According to r2SCAN, a random alloy of CuSc0.367Ga0.633O2 (space group R-3m) has an atomic volume of 11.6 Å³/atom.

According to r2SCAN, Hf3ZrO8 (space group #121) has an atomic volume of 11.2 Å³/atom.

At the r2SCAN level, a disordered solid solution of V1.5Cr1.5Ge (space group #223) shows an atomic volume of 12.7 Å³/atom.

At the r2SCAN level, a disordered solid solution of CuMo0.125W0.875O4 (space group #2) shows an atomic volume of 11.1 Å³/atom.

According to r2SCAN+rVV10, a random alloy of NbS0.75Se2.25 (space group P21/m) has an atomic volume of 21.1 Å³/atom.

At the r2SCAN level, a disordered solid solution of TiIr0.25Cu0.75Si (space group #62) shows an atomic volume of 13.8 Å³/atom.

At the r2SCAN+U level, FeB2O4 (space group #2) shows an atomic volume of 8.1 Å³/atom.

At the r2SCAN+U level, AlMoO3 (space group #11) shows an atomic volume of 11.9 Å³/atom.

According to r2SCAN+rVV10, CuSeF (space group C2/m) has an atomic volume of 15.8 Å³/atom.

At the r2SCAN level, a disordered solid solution of YLuO3 (space group #206) shows an atomic volume of 14.4 Å³/atom.

At the r2SCAN level, a random alloy of CuAl0.875In0.125S2 (space group I-42d) shows an atomic volume of 18.7 Å³/atom.

According to r2SCAN, a disordered solid solution of Lu1.25Y0.75O3 (space group #206) has an atomic volume of 14.3 Å³/atom.

At the r2SCAN+rVV10 level, K2RuOsP2 (space group #115) shows an atomic volume of 27.1 Å³/atom.

According to r2SCAN, a disordered solid solution of Al0.75V0.25B2 (space group #191) has an atomic volume of 8.2 Å³/atom.

According to r2SCAN, a disordered solid solution of In0.35Y0.65TaO4 (space group #13) has an atomic volume of 12.4 Å³/atom.

At the r2SCAN+rVV10 level, a disordered solid solution of Mg0.75Cd0.25Se (space group #186) shows an atomic volume of 26.6 Å³/atom.

According to r2SCAN, Nb5Ni4P4 (space group #87) has an atomic volume of 13.3 Å³/atom.

At the r2SCAN+rVV10 level, In2Sn2S5 (space group #12) shows an atomic volume of 25.1 Å³/atom.

As measured, Mn23C6 (Fm-3m) has a volume of 10.25 Å³/atom (298 K, diffraction). According to r2SCAN, Mn23C6 (space group #225) has an atomic volume of 10.4 Å³/atom.

According to r2SCAN+rVV10, SnSbTe3 (space group #11) has an atomic volume of 32.4 Å³/atom.

According to r2SCAN, a disordered solid solution of Au0.125Cu1.875O (space group #224) has an atomic volume of 13.0 Å³/atom.

Experiment gives HfO2 (P21/c) a volume of 11.53 Å³/atom (diffraction). According to r2SCAN, monoclinic HfO2 (space group P21/c) has an atomic volume of 11.5 Å³/atom.

At the r2SCAN level, NaRhZrO4 (space group Imma) shows an atomic volume of 12.8 Å³/atom.

According to r2SCAN, a random alloy of CuAlS0.75Se1.25 (space group I-42d) has an atomic volume of 20.3 Å³/atom.

At the r2SCAN+rVV10 level, K2CdSb(SH)S3 (space group P-1) shows an atomic volume of 25.5 Å³/atom.

At the r2SCAN level, a disordered solid solution of Ta1.5W0.5B (space group #140) (remark: The cell didn't keep the structure that is given, since the atoms of one kind of site moved 0.22 Å together, so its values are those of a distorted form) shows an atomic volume of 13.2 Å³/atom.

According to r2SCAN+rVV10, NaAgRe2O8 (space group #12) has an atomic volume of 14.8 Å³/atom.

At the r2SCAN+rVV10 level, YBiCl6 (space group #5) shows an atomic volume of 30.4 Å³/atom.

Experiment gives ZrP (Fm-3m) a volume of 18.30 Å³/atom (diffraction). At the r2SCAN level, hexagonal ZrP shows an atomic volume of 18.7 Å³/atom.

According to r2SCAN, a disordered solid solution of GaAs0.636P0.364 (space group #216) has an atomic volume of 21.8 Å³/atom.

Experiment gives Ga4GeO8 (C2/m) a volume of 10.84 Å³/atom (diffraction). At the r2SCAN level, α-Ga4GeO8 (space group C2/m) shows an atomic volume of 10.8 Å³/atom.

In the lab, Cu (Fm-3m) shows a volume of 11.58 Å³/atom (diffraction). According to r2SCAN, Cu (space group Fm-3m) has an atomic volume of 11.4 Å³/atom.